Formula & Symmetry & System & Functional & Remark & Result & experimental value \\
\hline
Cd2HgZn2S5 & Cm & - & r²SCAN+D3(BJ)-ATM & - & hole conductivity effective mass (directional harmonic mean) 0.352 m_0 & - \\
rocksalt vanadium mononitride & Fm-3m, No. 225 & - & r²SCAN & - & VRH Poisson's ratio 0.276; aggregate compressional wave velocity V_P 9.601 km/s; aggregate shear-wave velocity V_S 5.338 km/s; Debye temperature from elastic constants 862.0 K & Debye temperature 527 K (NaCl type, 298 K, diffraction, X-ray Debye-Waller factors); VN (Fm-3m): Poisson's ratio 0.256 (film, VRH average of measured elastic constants) \\
CaMgIn & P4/nmm, No. 129 & (100) face, 17.8 Å thin film & HISS & doubtful & electronic DOS in a window of about ±0.2 eV centered on the Fermi energy 0.394 states/eV per atom & - \\
TlTaSe3 & Pnma, No. 62 & (010) face, 3.6 Å thin film & GGA-PBEsol & - & surface energy γ 0.28 J/m^2 & - \\
Mn2GeSe4 & I-42m, No. 121 & - & r²SCAN & not the ground state & maximum local spin moment 4.420 μ_B & - \\
GaAlInN3 & Cc, No. 9 & - & evGW@r²SCAN & - & computed bandgap 2.76 eV & - \\
CaTiF5 & C2/c, No. 15 & lead replacing titanium, 16.7% Pb-doped & HISS & doubtful & computed largest eigenvalue gap in the neighborhood of the Fermi level 2.984 eV & - \\
Sr4Pt2Au & R-3m, No. 166 & - & r²SCAN & - & electronic DOS in a window of about ±0.2 eV centered on the Fermi energy 0.578 states/eV per atom & - \\
BaRh2In & - & (10-10) thin film, around 12 Å in thickness, indices relative to the ordered structure's axes, outermost Rh exchanged for Ir & GGA-PBEsol & - & electronic DOS in a window of about ±0.2 eV centered on the Fermi energy 0.764 states/eV per atom & - \\
Zr8CN7 & P4/mmm, No. 123 & neutral nitrogen vacancy defect (site 2 of 4), 32 atoms per supercell & r²SCAN & - & mean radial displacement of the defect's first coordination shell (positive outward) 0.045 Å; maximum host-atom displacement 0.068 Å & - \\
TaNb3As4Se4 & C2, No. 5 & - & r²SCAN+SOC & doubtful: the cell and its end members may not have kept one structure & ΔH_mix relative to TaAsSe (Immm) and NbAsSe (Immm) -0.977 meV/atom & - \\
NiGeO3 & R-3 & (0001) surface, 9.1 Å film & HSE & - & IP 6.50 eV & - \\
Fe7Co & I4/mmm, No. 139 & - & GGA-PBEsol & - & volume 10.9 Å^3/atom & - \\
TiAu8 & I4/mmm & - & r²SCAN+SOC & doubtful: it includes the strain energy of another functional's geometry & heat of formation -0.12 eV/atom & - \\
AuCu2 & P6_3/mmc, No. 194 & neutral carbon in an interstitial position, 36 atoms per supercell & r²SCAN+SOC & - & electronic DOS in a window of about ±0.4 eV centered on the Fermi energy 0.310 states/eV per atom & - \\
Ta2W2MoS10 & Cm, No. 8 & - & HSE06+D3(BJ) & doubtful: it includes the strain energy of another functional's geometry & heat of formation -1.13 eV/atom & - \\
Sr2TlSbO6 & R-3, No. 148 & neutral strontium vacancy defect, 30 atoms per supercell & r²SCAN & - & computed largest eigenvalue gap in the neighborhood of the Fermi level 1.177 eV; computed occupied-unoccupied gap 0.000 eV & - \\
SrLaAgSe3 & P2_1/m, No. 11 & (100) face, 22.9 Å thin film & HSE & - & electron affinity (EA) 3.75 eV & - \\
nickel aluminum oxide (NiAl2O4) & I4_1/amd, No. 141 & tellurium replacing nickel, 1/4 substitution & TM & - & electronic DOS in a window of about ±0.4 eV centered on the Fermi energy 0.150 states/eV per atom; spin polarization ratio near the Fermi energy -47.83 %; total magnetization of the cell 4.091 μ_B; maximum local spin moment 1.417 μ_B & - \\
Pb4Sn3S7 & Imm2, No. 44 & neutral tin antisite on the sulfur site (site 3 of 7), 28 atoms per supercell & AM05 & - & computed occupied-unoccupied gap 0.000 eV & - \\
CuSn2S4 & I41/amd & Ag substituting for Cu, 1 in 4 & GGA-PBEsol & - & electronic DOS in a window of about ±0.4 eV centered on the Fermi energy 0.389 states/eV per atom & - \\
ZrTaC2 & R-3m, No. 166 & neutral carbon vacancy defect (next to 6 Ta), 32 atoms per supercell, pure elements as reference & r²SCAN+SOC & - & formation energy 0.85 eV & - \\
Y6GeTe3Se2 & C2/m, No. 12 & - & r²SCAN & - & electronic DOS in a window of about ±0.4 eV centered on the Fermi energy 0.395 states/eV per atom & - \\
Rb8K4AsP3 & Imm2, No. 44 & - & WC & doubtful: it includes the strain energy of another functional's geometry & heat of formation -0.33 eV/atom & - \\